Simulation summary

PBE+D3(BJ) gives Mo4S7Se (space group Cm) a calculated direct gap E_g,dir of 1.372 eV.

WC predicts that strontium disilicide (SrSi2) (space group P4132) has an E_f of -0.42 eV atom⁻¹. As measured, SrSi2 (I41/amd) has a formation enthalpy of -120.9 kJ/mol (298 K, Knudsen effusion mass spectrometry and weight loss).

LAK gives Zr2HfO6 (space group P-3m1) (same cell size and shape as Zr2TiO6) a hole eff. mass (directional harmonic avg.) of 0.710 m_e.

SevenNet-0 (machine-learned potential) gives Mn3Fe4Ni (space group C2/m) (remark: doubtful: it relaxed to a cell whose proportions differ from the given one's by over 8%) a bulk elastic modulus of 115 GPa.

MACE-MPA-0+D3(BJ) (machine-learned potential) gives Cs2NaAuCl6 (space group I4/mmm) (under biaxial strain of +2.4% in the (110) plane) a strain-induced change in total energy of 3.964 meV atom⁻¹ and an avg. in-plane stress (+ = tension) of 0.796 GPa.

BLYP predicts that chalcopyrite AgGaS2 (space group I-42d) (at 2 GPa) has a volume per atom of 22.8 A^3/atom. Experimentally, AgGaS2 (I-42d) at ambient pressure has a volume of 21.15 Å³/atom (diffraction).

MACE-MPA-0 (machine-learned potential) predicts that Ni3Cu3Sn2 (space group Pm) (-0.75% [001] uniaxial strain) has a volume per atom of 13.5 A^3/atom.

DFT (PBEsol) predicts that Sc4InGaN6 (space group Pm) has an elastic Debye temperature θ_D of 680.2 K.

DFT (r2SCAN) predicts that cadmium manganite (CdMn2O4) (space group Fddd) has a magnetic moment of 0.00 μB per atom.

DFT (PBE) gives Cd2BeSSe2 (space group I-4m2) a volume per atom of 23.9 A^3/atom.

DFT (LDA) predicts that Sn4ZnSe5 (space group I4/mmm) (at 2 GPa) has a volume per atom of 23.6 A^3/atom.

DFT (PBE) gives RuFe3C4 (space group R3) (remark: doubtful: the gap is so narrow that the bands may be inverted) a hole eff. mass (directional harmonic avg.) of 1.526 m_e.

WC gives AuCuCl2 (space group P3m1) (remark: doubtful) a hole eff. mass (directional harmonic avg.) of 0.610 m_e.

DFT (PBE) gives HfTiGeSi3 (space group C2) an E_f of -0.47 eV atom⁻¹.

DFT (PBE) predicts that L11 CoPt (at a pressure of 12 GPa) has a magnetic moment of 1.07 μB per atom. When CoPt (tetragonal, P4/mmm) at ambient pressure is measured, the saturation moment per atom is 1.18 μB (low temperature).

DFT (LDA) gives RbAu3O2 (space group P-3m1) (remark: doubtful: it includes the strain energy of another functional's geometry) an E_f of -0.32 eV atom⁻¹.

DFT (LDA) predicts that TiZrTe4 (space group P2/m) (remark: doubtful) has a DOS within ~0.2 eV of E_F of 0.372 states/eV per atom.

DFT (PBEsol) gives HfSiO4 (space group Fmmm) an electron effective mass of 0.78 m_e.

PET-OMAD-S (machine-learned potential) predicts that Y3C2I (space group P-3m1) has an E_f of -0.74 eV atom⁻¹.

DFT (PBE) gives a free-standing 2D crystal of GeSb2SeTe3 (uniaxial strain of +2.4% in the sheet plane, transverse to the shortest primitive vector) a strain-induced change in total energy of 2.901 meV atom⁻¹ and a uniaxial membrane stress (negative in compression) of 1.770 N/m.

DFT (PBEsol) gives strontium titanate (SrTiO3) (space group P4mm) (at a pressure of 10 GPa) a lowest ω_opt(Γ) (< 0 if imaginary) of 109.7 1/cm, a mean electronic dielectric constant ε_∞ of 6.304, an orientationally averaged refractive index in the long-wavelength limit of 2.511 and a birefringence n_∥ − n_⊥ relative to the optic axis of 0.000. In the lab, SrTiO3 (Pm-3m) at ambient pressure shows a refractive index of 2.4254 (at 560 nm, 293 K). In the lab, SrTiO3 (cubic perovskite, Pm-3m) at ambient pressure shows an electronic permittivity of 5.1 (single crystal, ellipsometry). In the lab, SrTiO3 (phase not stated) at ambient pressure shows a size of the birefringence of 0.001 (single crystal, 99% 18O-substituted, ferroelectric, approximate low-temperature maximum, zero field, rotating analyzer).

HSE06@PBE predicts that In2Ga2S3Se (space group P3m1) (+0.5% biaxial strain in the (0001) plane) has a calculated direct gap E_g,dir of 1.497 eV.

DFT (PBEsol) predicts that HfSnS4 (space group P-4m2) has an E_f of -0.81 eV atom⁻¹.

DFT (r2SCAN) gives CoZnO2 (space group P-6m2) a magnetic moment of 0.75 μB per atom.

PBE+D3(BJ) predicts that MgZn2O3 (space group P3m1) (under biaxial strain of -0.75% in the (0001) plane) has a calculated direct gap E_g,dir of 1.281 eV. Experimentally, MgZn2O3 (alloy, P63mc) has a band gap of 3.99 eV (film, optical transmission).

MACE-MPA-0 (machine-learned potential) gives HfSnO4 (space group P-421m) an E_f of -2.73 eV atom⁻¹.

DFT (PBEsol) predicts that Cd3Be3SSe5 (space group P3m1) (-3% biaxial strain in the (0001) plane) has a calculated bandgap of 0.50 eV.

DFT (LDA) predicts that SnGeBi4Te8 (space group C2/m) has a calculated bandgap of 0.36 eV.

DFT (PBEsol) gives TaTi4C5 (space group R-3m) (-1.5% uniaxial strain along [0001]) a volume per atom of 10.1 A^3/atom.

DFT (PBE) predicts that MnCoNi6 (space group R-3m) (remark: doubtful: it includes the strain energy of another functional's geometry) has an E_f of 0.06 eV atom⁻¹.

SevenNet-0 (machine-learned potential) predicts that L12 MnPd3 has a shear modulus (VRH average) of 36.91 GPa, a Hill-averaged Young's modulus of 97.66 GPa, a stiffness matrix element C11 of 115.8 GPa, a stiffness matrix element C12 of 79.88 GPa, a stiffness matrix element C44 of 59.53 GPa and a Poisson's ratio ν_H in the Hill approximation of 0.323.

DFT (PBEsol) predicts that zircon-type thorium germanate (remark: without LO-TO splitting) has a highest-frequency Γ mode without LO–TO splitting of 804 1/cm.